Calculated properties

When the (111) face of tetragonal Ni6AlGe in P4/mmm, tetragonal is calculated with r2SCAN meta-GGA, the surface energy γ is 2.2 J m-2.
We ran r2SCAN meta-GGA on tr6-calcium digermanide and found that its heat of formation is -0.6 eV atom⁻¹.
When the (110) surface of Ni4GeB in C2/c (no spin) is calculated with r2SCAN meta-GGA, the surface energy γ is 1.6 J m-2.
We ran HSE06 hybrid DFT on cubic silver tetracyanoborate in P-43m, cubic and found that its theoretical E_gap is 6.1 eV.
We ran r²SCAN+rVV10 on monoclinic Cd5OS4 in P21, monoclinic and found that its net spin moment is 0.0 μ_B/atom.
We ran r²SCAN with spin-orbit coupling in second variation on cubic AlTi4Se4S4 in F-43m, cubic (remark: hardly tested for such a crystal) and found that its μ_orb of the most magnetic atom (r2SCAN) is -0.006 Bohr magnetons.
We ran r2SCAN meta-GGA on Mg3SiO4F2 in Pnma and found that its net spin moment is 0.0 μ_B/atom.
When CuP4Se4I in Cmce is calculated with r²SCAN+rVV10, the theoretical E_gap is 1.8 eV.
When the (10-10) face of hexagonal MnRu3 in P63/mmc, hexagonal is calculated with r2SCAN meta-GGA, the WF is 4.6 eV.
When rhombohedral Bi6IO12 in R-3, rhombohedral is calculated with r2SCAN meta-GGA, the heat of formation is -1.1 eV atom⁻¹.
When LaSiAs3 in Pna21 is calculated with r2SCAN meta-GGA, the cell volume per atom is 24 Å³/atom. In experiments on LaSiAs3 (Pbca), the volume is 23.89 Å³/atom (diffraction).
We ran HSE06 hybrid DFT on tetragonal Bi16O25 in I-42m, tetragonal and found that its theoretical E_gap is 0.6 eV.
When the (110) face of cubic Sc3HgN in Pm-3m, cubic is calculated with r2SCAN meta-GGA, the surface energy γ is 1.8 J m-2.
When monoclinic Sc2SCl2 in C2/m, monoclinic is calculated with derived from ABINIT (r²SCAN) and from the RPA on formation and cohesion (on r²SCAN's orbitals), the discrepancy in energy of formation between the random-phase approximation and the exchange-correlation functional is 0.09 eV atom⁻¹.
We ran r2SCAN meta-GGA on tetragonal Ga4GeSb2Se in I-42m, tetragonal and found that its shear modulus is 34 GPa and its Young's modulus is 85 GPa.
We ran DFT (PBEsol) on orthorhombic AuGa in Pnma, orthorhombic and found that its density ρ is 12.74 g/cm3, its E_hull (compound itself excluded from the hull) is -31 meV per atom and its DOS(EF) is 0.25 per eV per atom.